First-principles data

ordered Sn0.375Ge0.625 (Cm), +2% (001) biaxial strain | GGA-PBEsol (remark: without LO-TO splitting) | top zone-centre optical mode 247 cm-1
In (I4/mmm) | MGGAC | mean density of states in a window of roughly ±0.2 eV centred on E_F 0.420 states/eV per atom | Fermi-surface average of v_F 16.39 10⁵ m/s | direction-averaged Drude plasma frequency 10.71 eV | Drude plasma frequency for light polarized in the basal plane 10.61 eV | Drude ħω_p (c-axis component) 10.89 eV | orientationally averaged ρλ figure of merit 7.213 10⁻¹⁶ Ω m²; vs expt.: plasma energy = 10.9 eV (unrestricted Drude plus two-Lorentz fit)
Sc6B2InSn (Fm-3m) | rSCAN | mean density of states in a window of roughly ±0.4 eV centred on E_F 0.556 states/eV per atom
ScRu2Ga (Fm-3m) | r²SCAN | formation energy from the elements -0.47 eV per atom
β-BaHfP2O8 | GGA-PBEsol (remark: doubtful) | directional harmonic mean hole mass ⟨1/m_h*⟩⁻¹ 2.019 mₑ
NaLiZnSnSe4 (Pc) | r²SCAN | directional harmonic mean hole mass ⟨1/m_h*⟩⁻¹ 0.595 mₑ
intermetallic Ta6MoRh (Cmmm) | HISS | mean density of states in a window of roughly ±0.2 eV centred on E_F 0.590 states/eV per atom
β-W-type Nb3In, +0.5% (110) biaxial strain | r²SCAN | mean density of states in a window of roughly ±0.2 eV centred on E_F 1.457 states/eV per atom | strain energy per atom 0.015 meV atom⁻¹ | ⟨σ_∥⟩ (tension positive) -0.016 GPa
V (Fm-3m) | r²SCAN | mean density of states in a window of roughly ±0.2 eV centred on E_F 1.515 states/eV per atom | Fermi-surface average of v_F 3.634 10⁵ m/s | structural energy difference ΔE relative to the bcc phase 237.4 meV atom⁻¹
MgAsTe (Pmn21) | GGA-PBEsol | mean density of states in a window of roughly ±0.2 eV centred on E_F 0.298 states/eV per atom | direction-averaged Drude plasma frequency 4.452 eV | orientationally averaged ρλ figure of merit 21.81 10⁻¹⁶ Ω m²
ordered Mg0.5Zn0.5SiP2 (Cm) | GGA-PBEsol | conduction-band effective mass 0.37 mₑ
HfTi2Ru3Al6 (Imm2) | GGA-PBEsol (remark: doubtful) | directional harmonic mean hole mass ⟨1/m_h*⟩⁻¹ 0.583 mₑ
ordered SrS0.75Se0.25 (P4/mmm), at a pressure of 0.5 GPa | PBE0-1/3 | calculated lowest direct bandgap 4.518 eV
Y2GeS (R-3m) | PET-OMat-S (machine-learned potential) | Voigt–Reuss–Hill shear modulus 38.35 GPa | isotropic Young's modulus in the Voigt–Reuss–Hill (VRH) scheme 97.24 GPa | elastic constant C11 110.7 GPa | elastic constant C12 48.84 GPa | elastic constant C13 47.88 GPa | elastic constant C33 117.5 GPa
lutetium palladium zinc oxide (Lu2PdZnO6) (R-3) | MACE-MPA-0 (machine-learned potential) | elastic constant C44 38.77 GPa | frequency of the highest optical mode at Γ in the computed cell 551.2 cm-1 | Poisson's ratio ν_H in the Hill approximation 0.336 | longitudinal wave velocity of the polycrystalline aggregate 4.838 km s⁻¹ | aggregate shear-wave velocity V_S 2.403 km s⁻¹ | Debye temperature (elastic) 348.4 K
intermetallic In6BiPt3 (Cm) | r²SCAN | calculated E_g 0.00 eV
CaGa2Se2Te2 (Cccm) | r²SCAN | static relative permittivity 14.6
CSi5 (C2/m) | GGA-PBEsol (remark: without LO-TO splitting) | top zone-centre optical mode 745 cm-1
palladium silver fluoride (PdAg2F6) (P-31m) | PET-MAD-S 1.6 (machine-learned potential) | average volume per atom 14.2 Å³/atom
V4ZnC2S (P-6m2) | r²SCAN | average volume per atom 11.5 Å³/atom
ZrSc2Pt3Pd3In3 (Imm2), -2% biaxial strain in the (100) plane | GGA-PBEsol (remark: without LO-TO splitting) | top zone-centre optical mode 241 cm-1
KAuS2 (P4/mbm) | HSE | calculated E_g 2.06 eV
Sc4AsS3 (I4/mmm) | SCAN+rVV10 | average volume per atom 18.3 Å³/atom
β-cristobalite-type GeO2 (I-42d), uniaxially strained by +2.4% along [001] | HSE06+BSE | binding energy of the first direct exciton 1.171 eV | lowest optically allowed excitonic transition energy 4.813 eV | refractive index n at 589 nm with electron-hole interaction 1.698; vs expt.: unstrained GeO2 (quartz, P3121): refractive index = 1.735
intermetallic LaSc2Ga3 (P4/mmm), +0.8% (001) biaxial strain | HSE | frequency of the lowest Γ-point optical mode (negative values denote imaginary frequencies) 75.78 cm-1
intermetallic Pd3In (Pm-3m) | LDA | formation energy from the elements -0.46 eV per atom; vs expt.: Pd3In (I4/mmm): formation enthalpy = -212.6 kJ/mol, or -0.5509 eV/atom (powder, 320 K, liquid-tin solution calorimetry)
intermetallic La2ZnCu (Amm2) | LDA | calculated E_g 0.00 eV
CdLa3O (Pm-3m) | WC (remark: doubtful) | mean density of states in a window of roughly ±0.2 eV centred on E_F 0.640 states/eV per atom
lanthanum zinc silicide (LaZnSi) (P-6m2), +1% (0001) biaxial strain | LDA | mean density of states in a window of roughly ±0.2 eV centred on E_F 0.839 states/eV per atom | Fermi-surface average of v_F 2.904 10⁵ m/s | strain energy per atom 2.539 meV atom⁻¹ | ⟨σ_∥⟩ (tension positive) 1.934 GPa
ruthenium silicide (Ru2Si) (P-62m) | GGA-PBEsol | average volume per atom 13.2 Å³/atom
Hg4LaCd (P4/mmm) | OFR2 | average volume per atom 24.3 Å³/atom
Sc2MoAlGa2 (C2/m) | r²SCAN | mass density 5.532 g/cc | mean distance to the closest neighbouring atom 2.783 angstrom | lattice constant a 9.169 angstrom | cell length b 5.324 angstrom | c 5.296 angstrom | conventional-cell β 125.1 degrees